crystal & symmetry & system & theory & remark & result & experiment \\
\hline
(100)-oriented NbCuAl surface & I4mm & t$_{film}$ = 7.2 Å & PBEsol & - & near-Fermi-level density of states (DOS, window half-width ≈ 0.2 eV) 0.698 states/eV per atom & - \\
cubic LaMn$_7$O$_{12}$ & - & neutral O-site vacancy (VO), supercell of 40 atoms & HSE12 & - & net spin magnetic moment per cell 58 μB; largest local spin magnetic moment μ$_{spin}$ 4.168 μB & - \\
MnW$_3$Fe$_2$B$_4$ & Amm2 & - & PBEsol+SOC & - & net magnetization 0.48 Bohr magnetons per atom & - \\
(001)-oriented CaMgS$_2$ surface & Cmcm & t$_{film}$ = 8.2 Å & HSE06 & - & conduction band minimum below the vacuum level 1.68 eV & - \\
TiNb2Mo & Fm-3m & - & optB88-vdW & - & near-Fermi-level density of states (DOS, window half-width ≈ 0.4 eV) 1.378 states/eV per atom & - \\
HfZr$_3$Al$_2$C$_2$ & P3m1 & F replacing C (FC) (next to 6 Zr), site fraction 1/8 & r²SCAN & - & near-Fermi-level density of states (DOS, window half-width ≈ 0.4 eV) 0.385 states/eV per atom & - \\
Mn$_2$CoNi$_3$Au$_2$N & Fmm2 & - & HSE06 & - & net magnetization 1.39 Bohr magnetons per atom & - \\
Tl4PbTe3 & I4/mcm & Cl substituting for Te (8-fold site), 1 in 12 & BLYP & - & theoretical largest energy gap near the Fermi level 0.382 eV; theoretical ε(lowest unoccupied) − ε(highest occupied) 0.000 eV & undoped Tl4PbTe3 (tetragonal, I4/mcm): band gap 0.19 eV (single crystal, ellipsometry / UV-vis diffuse reflectance) \\
Ni$_5$GaSe$_2$ & I4/mmm & two-dimensional crystal, 1 layer thick & HSE06 & doubtful & WF 5.01 eV & - \\
PtSiS & - & (100) thin film, roughly 9 angstroms thick & N12-SX & - & ionisation energy 5.10 eV & - \\
Fr$_2$Te$_3$ & Cmc2$_1$ & - & PBEsol & without LO-TO splitting & highest optical phonon frequency at Γ 151 cm^-1 & - \\
Y$_5$ScN$_6$ & C2/m & - & HSE06 & - & theoretical band gap E$_g$ 1.06 eV & - \\
Cr$_2$Co$_2$NiPt$_3$ & Fmmm & - & PBEsol & doubtful & formation energy -0.11 eV/atom & - \\
(100)-oriented La$_2$Cu$_2$O$_5$ surface & Pbam & t$_{film}$ = 5.4 Å & vdW-DF3-opt1 & - & near-Fermi-level density of states (DOS, window half-width ≈ 0.2 eV) 0.493 states/eV per atom & - \\
Ba$_3$ScFe$_2$O$_9$ & P$\bar{3}$m1 & neutral O-site vacancy (VO) (next to 1 Fe), supercell of 30 atoms & PBEsol & - & near-Fermi-level density of states (DOS, window half-width ≈ 0.4 eV) 0.286 states/eV per atom; spin polarization P close to the Fermi level -37.10 %; net spin magnetic moment per cell 13.38 μB; largest local spin magnetic moment μ$_{spin}$ 2.966 μB & - \\
(100)-oriented LiAgSO$_4$ surface & I$\bar{4}$ & t$_{film}$ = 12.7 Å & HSE06 & - & theoretical band gap E$_g$ 4.71 eV & - \\
Pb4Cd3S3Se4 & Cm & - & r²SCAN & - & mean atomic volume 25.8 A^3/atom & - \\
Pd3Te8 & R-3 & Sn substituting for Pd, 1 in 9 & r²SCAN & - & energy of substitution 1.08 eV & - \\
CaMgAl & P$\bar{6}$2m & Cd replacing Al (CdAl) (next to 6 Ca and 3 Mg), site fraction 1/9 & PBEsol & doubtful & energy of substitution -0.15 eV & - \\
Ag2TlAlS4 & I-4 & - & HSE06 & - & mean atomic volume 23.5 A^3/atom & - \\
W$_2$V$_2$S$_5$Te$_3$ & Pm & neutral S-on-W antisite defect (S$_{W}$) (3-fold site), 24 atoms per supercell, pure elements as reference & LDA & doubtful: it includes the strain energy of another functional's geometry & E$_f$ 2.25 eV & - \\
kutnahorite (CaMnC$_2$O$_6$) & - & Bi replacing Mn (BiMn), site fraction 1/4 & r²SCAN & - & largest local spin magnetic moment μ$_{spin}$ 4.583 μB & - \\
(11$\bar{2}$0)-oriented RbGaSbH surface & P3m1 & t$_{film}$ = 4.4 Å & LDA & doubtful: it includes the strain energy of another functional's geometry & surface energy σ 0.51 J/m^2 & - \\
Sr$_3$Pt$_7$Zn$_2$ & C2/m & neutral Pt-on-Zn antisite defect (PtZn), 48 atoms per supercell, pure elements as reference & r²SCAN & - & E$_f$ 0.74 eV & - \\